Computed values

Crystal & Space group & Theory & Remark & Result & measured \\
\hline
CrNi$_6$O$_8$ & Fm$\bar{3}$m & HSE06 & - & highest zone-centre vibrational wavenumber from HSE06, excluding the LO shift 639 cm⁻¹; IR intensity of the strongest mode (HSE06) 5254 km/mol per formula unit; volume-normalised total infrared band strength at the HSE06 level 65.54 km/mol per Å³; HSE06 intensity of the strongest IR band as a share of the total IR intensity 56 %; HSE06 frequency of the most intense IR mode 410 cm⁻¹ & - \\
sodium hexafluorochromate(III) (Na$_3$CrF$_6$) & R$\bar{3}$ & HSE06 & - & highest zone-centre vibrational wavenumber from HSE06, excluding the LO shift 542 cm⁻¹; IR intensity of the strongest mode (HSE06) 837 km/mol per formula unit; volume-normalised total infrared band strength at the HSE06 level 14.69 km/mol per Å³; HSE06 intensity of the strongest IR band as a share of the total IR intensity 42 %; HSE06 frequency of the most intense IR mode 504 cm⁻¹ & - \\
gallium oxychloride (GaOCl) & Pbca & HSE06+D3 & relaxed again to a c axis 10% shorter than its try's & highest zone-centre vibrational wavenumber from HSE06, excluding the LO shift 744 cm⁻¹; HSE06 intensity of the strongest IR band as a share of the total IR intensity 30 %; IR intensity of the strongest mode (HSE06) 342 km/mol per formula unit; volume-normalised total infrared band strength at the HSE06 level 19.17 km/mol per Å³; HSE06 frequency of the most intense IR mode 589 cm⁻¹ & - \\
InZn$_2$AgTe$_4$ & I$\bar{4}$ & HSE06 & - & highest zone-centre vibrational wavenumber from HSE06, excluding the LO shift 176 cm⁻¹; IR intensity of the strongest mode (HSE06) 299 km/mol per formula unit; volume-normalised total infrared band strength at the HSE06 level 4.17 km/mol per Å³; HSE06 intensity of the strongest IR band as a share of the total IR intensity 29 % & - \\
aluminum nitride (AlN) & F$\bar{4}$3m & HSE06 & - & highest zone-centre vibrational wavenumber from HSE06, excluding the LO shift 665 cm⁻¹; Raman scattering efficiency of the strongest peak above 50 cm⁻¹ (HSE06) 48.6 10⁻⁹ per cm and steradian; total Raman scattering efficiency above 50 cm⁻¹ (HSE06, LO modes excluded) 48.6 10⁻⁹ per cm and steradian; HSE06 area fraction of the strongest peak in the Raman spectrum 100 %; position of the strongest Raman peak (HSE06) 665 cm⁻¹ & AlN (F-43m): highest zone-centre phonon = 646 cm⁻¹ (film, infrared spectroscopic ellipsometry) \\
Hg2BeTe3 & Cmc21 & HSE06+D3 & - & highest zone-centre vibrational wavenumber from HSE06, excluding the LO shift 482 cm⁻¹; HSE06 intensity of the strongest IR band as a share of the total IR intensity 23 %; IR intensity of the strongest mode (HSE06) 258 km/mol per formula unit; volume-normalised total infrared band strength at the HSE06 level 6.52 km/mol per Å³; HSE06 frequency of the most intense IR mode 465 cm⁻¹ & - \\
Ag2InAlTe4 & I-4 & HSE06 & - & highest zone-centre vibrational wavenumber from HSE06, excluding the LO shift 303 cm⁻¹; IR intensity of the strongest mode (HSE06) 536 km/mol per formula unit; volume-normalised total infrared band strength at the HSE06 level 4.95 km/mol per Å³; HSE06 intensity of the strongest IR band as a share of the total IR intensity 42 %; HSE06 frequency of the most intense IR mode 303 cm⁻¹ & - \\
Cs2AgAlBr6 & Fm-3m & HSE06 & - & highest zone-centre vibrational wavenumber from HSE06, excluding the LO shift 258 cm⁻¹; IR intensity of the strongest mode (HSE06) 1607 km/mol per formula unit; volume-normalised total infrared band strength at the HSE06 level 6.33 km/mol per Å³; HSE06 intensity of the strongest IR band as a share of the total IR intensity 79 %; HSE06 frequency of the most intense IR mode 258 cm⁻¹ & - \\
Zn$_4$CuO$_5$ & I$\bar{4}$ & HSE06 & - & highest zone-centre vibrational wavenumber from HSE06, excluding the LO shift 563 cm⁻¹; IR intensity of the strongest mode (HSE06) 2428 km/mol per formula unit; volume-normalised total infrared band strength at the HSE06 level 47.85 km/mol per Å³; HSE06 intensity of the strongest IR band as a share of the total IR intensity 43 %; HSE06 frequency of the most intense IR mode 340 cm⁻¹ & - \\
NiBa$_3$O$_4$ & R$\bar{3}$ & HSE06 & - & highest zone-centre vibrational wavenumber from HSE06, excluding the LO shift 600 cm⁻¹; Raman scattering efficiency of the strongest peak above 50 cm⁻¹ (HSE06) 51.5 10⁻⁹ per cm and steradian; total Raman scattering efficiency above 50 cm⁻¹ (HSE06, LO modes excluded) 170.0 10⁻⁹ per cm and steradian; HSE06 area fraction of the strongest peak in the Raman spectrum 30 % & - \\
manganese(II) fluoride (MnF$_2$) & Pa$\bar{3}$ & HSE06 & - & highest zone-centre vibrational wavenumber from HSE06, excluding the LO shift 409 cm⁻¹; IR intensity of the strongest mode (HSE06) 295 km/mol per formula unit; volume-normalised total infrared band strength at the HSE06 level 21.32 km/mol per Å³; HSE06 intensity of the strongest IR band as a share of the total IR intensity 38 %; HSE06 frequency of the most intense IR mode 264 cm⁻¹ & MnF2 (P42/mnm): highest zone-centre phonon = 476 cm⁻¹ (polarized Raman scattering at room temperature) \\
cubic boron phosphide & - & HSE06 & - & highest zone-centre vibrational wavenumber from HSE06, excluding the LO shift 843 cm⁻¹; Raman scattering efficiency of the strongest peak above 50 cm⁻¹ (HSE06) 2261.8 10⁻⁹ per cm and steradian; total Raman scattering efficiency above 50 cm⁻¹ (HSE06, LO modes excluded) 2261.8 10⁻⁹ per cm and steradian; HSE06 area fraction of the strongest peak in the Raman spectrum 100 %; position of the strongest Raman peak (HSE06) 843 cm⁻¹ & highest zone-centre phonon = 794 cm⁻¹ (zinc blende, 300 K, Raman scattering) \\
Nb$_2$Cu$_3$O$_8$ & P$\bar{1}$ & HSE06 & - & highest zone-centre vibrational wavenumber from HSE06, excluding the LO shift 830 cm⁻¹; Raman scattering efficiency of the strongest peak above 50 cm⁻¹ (HSE06) 273.8 10⁻⁹ per cm and steradian; total Raman scattering efficiency above 50 cm⁻¹ (HSE06, LO modes excluded) 1359.2 10⁻⁹ per cm and steradian; HSE06 area fraction of the strongest peak in the Raman spectrum 20 %; position of the strongest Raman peak (HSE06) 830 cm⁻¹ & highest zone-centre phonon = 886 cm⁻¹ (powder, 295 K, Raman) \\
zinc fluoride (ZnF$_2$) & P$\bar{3}$m1 & HSE06+D3 & - & highest zone-centre vibrational wavenumber from HSE06, excluding the LO shift 391 cm⁻¹; HSE06 intensity of the strongest IR band as a share of the total IR intensity 82 %; IR intensity of the strongest mode (HSE06) 483 km/mol per formula unit; volume-normalised total infrared band strength at the HSE06 level 15.98 km/mol per Å³; HSE06 frequency of the most intense IR mode 286 cm⁻¹ & ZnF2 (rutile, P42/mnm): highest zone-centre phonon = 522 cm⁻¹ (B2g Raman) \\
mercuric chloride (HgCl$_2$) & P4$_2$/mnm & HSE06+D3 & - & highest zone-centre vibrational wavenumber from HSE06, excluding the LO shift 361 cm⁻¹; HSE06 intensity of the strongest IR band as a share of the total IR intensity 64 %; IR intensity of the strongest mode (HSE06) 164 km/mol per formula unit; volume-normalised total infrared band strength at the HSE06 level 3.08 km/mol per Å³; HSE06 frequency of the most intense IR mode 361 cm⁻¹ & - \\
barium nickel tungstate (Ba$_2$NiWO$_6$) & Fm$\bar{3}$m & HSE06 & - & highest zone-centre vibrational wavenumber from HSE06, excluding the LO shift 833 cm⁻¹; IR intensity of the strongest mode (HSE06) 4943 km/mol per formula unit; volume-normalised total infrared band strength at the HSE06 level 79.45 km/mol per Å³; HSE06 intensity of the strongest IR band as a share of the total IR intensity 47 %; HSE06 frequency of the most intense IR mode 320 cm⁻¹ & highest zone-centre phonon = 816 cm⁻¹ (powder, Raman) \\
InAsS & Pnma & HSE06+D3 & relaxed again to a volume 8% smaller than its try's & highest zone-centre vibrational wavenumber from HSE06, excluding the LO shift 315 cm⁻¹; HSE06 intensity of the strongest IR band as a share of the total IR intensity 35 %; IR intensity of the strongest mode (HSE06) 344 km/mol per formula unit; volume-normalised total infrared band strength at the HSE06 level 14.48 km/mol per Å³ & - \\
BaSrMg2Zn2P4 & P21/m & HSE06 & - & highest zone-centre vibrational wavenumber from HSE06, excluding the LO shift 368 cm⁻¹; IR intensity of the strongest mode (HSE06) 891 km/mol per formula unit; volume-normalised total infrared band strength at the HSE06 level 22.38 km/mol per Å³; HSE06 intensity of the strongest IR band as a share of the total IR intensity 17 % & - \\
CdI2-type titanium dichloride & - & HSE06+D3 & - & highest zone-centre vibrational wavenumber from HSE06, excluding the LO shift 301 cm⁻¹; HSE06 intensity of the strongest IR band as a share of the total IR intensity 83 %; IR intensity of the strongest mode (HSE06) 279 km/mol per formula unit; volume-normalised total infrared band strength at the HSE06 level 5.20 km/mol per Å³; HSE06 frequency of the most intense IR mode 287 cm⁻¹ & - \\
KFeSe$_2$O$_6$ & P$\bar{3}$m1 & HSE06 & - & highest zone-centre vibrational wavenumber from HSE06, excluding the LO shift 849 cm⁻¹; IR intensity of the strongest mode (HSE06) 3812 km/mol per formula unit; volume-normalised total infrared band strength at the HSE06 level 38.23 km/mol per Å³; HSE06 intensity of the strongest IR band as a share of the total IR intensity 55 %; HSE06 frequency of the most intense IR mode 702 cm⁻¹ & - \\
PdF2-type nickel fluoride & - & HSE06 & - & highest zone-centre vibrational wavenumber from HSE06, excluding the LO shift 451 cm⁻¹; IR intensity of the strongest mode (HSE06) 457 km/mol per formula unit; volume-normalised total infrared band strength at the HSE06 level 21.37 km/mol per Å³; HSE06 intensity of the strongest IR band as a share of the total IR intensity 69 %; HSE06 frequency of the most intense IR mode 346 cm⁻¹ & - \\
LaBa$_2$As$_2$Cl & Pmmn & HSE06 & - & highest zone-centre vibrational wavenumber from HSE06, excluding the LO shift 185 cm⁻¹; IR intensity of the strongest mode (HSE06) 491 km/mol per formula unit; volume-normalised total infrared band strength at the HSE06 level 9.17 km/mol per Å³; HSE06 intensity of the strongest IR band as a share of the total IR intensity 26 %; HSE06 frequency of the most intense IR mode 122 cm⁻¹ & - \\
Li2NiO2 & P-3m1 & HSE06 & - & highest zone-centre vibrational wavenumber from HSE06, excluding the LO shift 599 cm⁻¹; IR intensity of the strongest mode (HSE06) 1346 km/mol per formula unit; volume-normalised total infrared band strength at the HSE06 level 59.45 km/mol per Å³; HSE06 intensity of the strongest IR band as a share of the total IR intensity 55 %; HSE06 frequency of the most intense IR mode 539 cm⁻¹ & - \\
CuPrRaS$_3$ & Pnma & HSE06 & - & highest zone-centre vibrational wavenumber from HSE06, excluding the LO shift 300 cm⁻¹; IR intensity of the strongest mode (HSE06) 586 km/mol per formula unit; volume-normalised total infrared band strength at the HSE06 level 14.94 km/mol per Å³; HSE06 intensity of the strongest IR band as a share of the total IR intensity 27 % & - \\